CsK₂NbO₄ (space group I4̄2m, #121) by r2SCAN meta-GGA -> me* in the ab plane 0.57 m_0, me* along c 0.62 m_0
TbAg₃(CN)₆·3H₂O (space group P6₃/mcm, #193) by r2SCAN+rVV10 -> mean atomic volume 13.0 Å³ per atom; vs lab value: volume 14.15 Å³/atom (290 K, diffraction)